PET-MAD-S 1.6 (machine-learned potential) predicts that Ca4Zn2SbAsBi2 (Cm) has a mean atomic volume of 27.5 Å³ per atom.
MS-PBEl gives ZrMoCo₄ (F-43m) a mean atomic volume of 12.5 Å³ per atom.
HSE06 gives Ga₂Al₂Sb₃P₇ (Imm2) a mean atomic volume of 23.5 Å³ per atom.
Experiment gives SrS (Fm-3m) a volume of 27.14 Å³/atom (diffraction). PET-OMat-S+D3(BJ) (machine-learned potential) predicts that rock-salt SrS (Fm-3m) has a mean atomic volume of 26.9 Å³ per atom.
EAM (force field) gives Pt₂Al₃ (P-3m1) a mean atomic volume of 16.4 Å³ per atom.
PBEsol predicts that Ta₃AlC (Cmcm) has a mean atomic volume of 14.6 Å³ per atom.
HSE06 predicts that ordered Mg₀.₅Hg₀.₅Se (Pmn2₁) has a mean atomic volume of 25.7 Å³ per atom.
SCAN predicts that RuRh₂Pt (P4/mmm) has a mean atomic volume of 13.8 Å³ per atom.